Calculated properties

- Mo₂WHfN₄ (P3m1), at 10 gigapascals: DFT (r2SCAN) density of states within about 0.2 eV of the Fermi level 0.333 states/eV per atom
- Ga5AlSb6 (P3m1), at 4.5 GPa: DFT (r2SCAN) change in volume -6.806 %
- PdCoMn₂ (P4/mmm), uniaxial strain ε = +2% along [001]: SevenNet-l3i5 (machine-learned potential) volume 14 Å³/atom
- HfPtSe3Te, sheet, +1.6% biaxial strain in its plane: DFT (LDA) (remark: doubtful: the gap is so narrow that the bands may be crossed or inverted) calculated band gap 0.1 eV
- MoSi2-type Pd₂Hf, (001) plane strained biaxially by +0.8%: PET-OMAD-S (machine-learned potential) energy relative to the unstrained cell 1.527 meV/atom, mean in-plane stress, positive in tension 1.849 GPa
- Sr3CuFe2O6 (P4/mmm): vdW-DF2 net moment 0.5 μB/atom
- PtAu (Pm-3m): RPBE volume 17 Å³/atom
- Ga₇P₄Sb₃ (Cm), Cm chemical order, 48% hetero-pairs: hybrid DFT (HSE06) (remark: doubtful: it includes the strain energy of another functional's geometry) energy relative to the Cm order with 52% unlike pairs -2.974 meV/atom
- HfZr2TiO8 (Cmm2), +0.8% biaxial strain in the (001) plane: DFT-PBE lattice constant a 6.864 Å, lattice constant b 6.875 Å, lattice constant c 6.342 Å, density 5.957 g/cm³, mean distance to the nearest neighbour 2.038 Å, shortest distance from Hf to its first shell of neighbours 2.083 Å
- Ni4SiGe3 (Pm): DFT-PBEsol energy of formation -0.4 eV/atom
- NiIrSi₂ (Pmn2₁), (001) plane strained biaxially by +3%: PET-OMAD-S (machine-learned potential) volume 13 Å³/atom
- ordered HgS₀.₅Te₀.₅ (R3m), in the unit cell of Cd₂STe: PBEsol+D3 density of states within about 0.2 eV of the Fermi level 0.075 states/eV per atom
- SnGeSi2O8 (P3m1): DFT (r2SCAN) lattice constant a 5.474 Å, lattice constant c 9.372 Å, density 2.564 g/cm³, mean distance to the nearest neighbour 1.664 Å
- AgNi (P4/mmm): EAM (force field) (remark: without LO-TO splitting) top optical phonon 223 cm-1
- Ta₂O₅ (ditantalum pentoxide) (Cmmm), at 5 gigapascals: DFT-PBE lowest optical phonon at the zone centre (negative if imaginary) -33.23 cm⁻¹
- ordered AlP₀.₅Sb₀.₅ (R3m), at 2 gigapascals: PET-OMat-S (machine-learned potential) (remark: without LO-TO splitting) top optical phonon 418 cm-1
- Al₄Cu₃Pt (P4/mmm), (001) plane strained biaxially by -1.5%: DFT-PBEsol volume 13 Å³/atom
- InCuAg₂Au (R3m): DFT (r2SCAN) energy of formation 0.1 eV/atom
- AgCu2Al (F-43m), at 3 GPa: WC density of states within about 0.2 eV of the Fermi level 0.257 states/eV per atom, mean Fermi velocity 12.69 10⁵ m/s
- HgNa₂O₂ (I4/mmm), (001) plane strained biaxially by +0.8%: DFT-PBE mean electron mass 0.55 m_e
- ordered Ge₀.₅Si₂.₅N₄ (Pm): DFT (r2SCAN) mean electronic relative permittivity 4.163, long-wavelength refractive index (mean over directions) 2.040
- Si₂CGe (P3m1): GFN1-xTB (tight binding) density of states within about 0.4 eV of the Fermi level 0.112 states/eV per atom
- wurtzite gallium monophosphide (P6₃mc): GW (G0W0@PBE) calculated smallest direct gap 2.025 eV; vs lab value: GaP (P63mc): band gap 2.19 eV (nanostructure, film, 10 K, photoluminescence excitation)
- 2H-carborundum, starting prototype: wurtzite: revPBE+D3(BJ) (remark: doubtful: it includes the strain energy of another functional's geometry) energy of formation -0.3 eV/atom; vs lab value: SiC (F-43m): formation enthalpy -73.1 kJ/mol (give or take 0.033, at 298 K)